Simulation summary

## Li6PN (space group P-3m1), 2 + 2 superlattice
HSE06 results
calculated energy band gap: 1.12 eV

## ordered In0.25Ga0.25Al0.5Sb0.5As0.5 (space group Cm), [010] axis strained uniaxially by +1.2%
mTASK results
calculated energy band gap: 1.05 eV

## Ba2Mg3Ag (space group R-3m)
HSE06 results
calculated energy band gap: 0.00 eV

## BiS2 (space group P-1)
HSE06 results
calculated energy band gap: 1.69 eV
experiment: BiS2 (C2/m): optical gap = 1.1 eV (at an unstated temperature, by UV-Vis-NIR spectroscopy)

## SiSn (space group I212121)
GW (G0W0@PBE) results
calculated energy band gap: 0.59 eV

## ordered In0.75Ga0.25As0.75Sb0.25 (space group Pm), [001] axis strained uniaxially by +0.75%
r2SCAN results
calculated energy band gap: 0.00 eV

## NiSe6Br2 (space group P-1), cell parameters taken from PdSe6Br2
rVV10 results
calculated energy band gap: 0.37 eV

## AlP2 (space group P6/mmm)
r2SCAN+D3(BJ) results
calculated energy band gap: 0.00 eV

## SrCa2F6 (space group P-31m)
PBEsol results
calculated energy band gap: 6.74 eV

## Al5C3N (space group P6_3mc), ε = +1% along [11-20], all other strain components zero
r2SCAN results
calculated energy band gap: 1.07 eV
experiment: unstrained Al5C3N (alloy, P63/mmc): band gap = 2.2 eV

## V6SnSb (space group Pm-3)
HSE06 results
calculated energy band gap: 0.00 eV

## GaAl2As3 (space group I-4m2), -2% uniaxial strain along [001]
PBEsol results
calculated energy band gap: 1.11 eV

## Ti4CN3 (space group Pmmm), on the lattice of Hf4CN3
LDA results
calculated energy band gap: 0.00 eV

## ordered Ga0.25Al0.75As (space group Amm2)
r2SCAN0 results
calculated energy band gap: 2.86 eV
experiment: Ga0.25Al0.75As (alloy, F-43m): band gap = 2.0 eV (300 K, indirect, Schottky barrier photoresponse)

## ZrWSe3Te (space group P3m1)
LDA results
remark: doubtful: a label or description may not fit the structure that was computed
calculated energy band gap: 0.00 eV

## AgErS2 (space group R-3m)
HSE06 results
remark: doubtful
calculated energy band gap: 3.02 eV

## NaLi2BN2 (space group I4/mmm)
r2SCAN results
calculated energy band gap: 2.91 eV

## LiZn2ScSe4 (space group I-42m), at 1.5 GPa
HSE06 results
calculated energy band gap: 3.27 eV

## ScGe2SbTe5 (space group Cm)
r2SCAN results
remark: doubtful
calculated energy band gap: 0.45 eV

## ordered SnS0.4Se0.4Te0.2 (space group R3m), ε_biax = +1.2% in the (10-10) plane
HSE03 results
calculated energy band gap: 0.17 eV

## Nb2AuC (space group P63/mmc)
HSE06 results
calculated energy band gap: 0.00 eV

## Y2GaC (space group R-3m)
HSE06 results
calculated energy band gap: 0.00 eV

## SbSO (space group I4/mmm), [110] axis strained uniaxially by +2%
HSE06 results
remark: doubtful
calculated energy band gap: 0.31 eV

## HfRh2Ga (space group Immm)
r2SCAN results
calculated energy band gap: 0.00 eV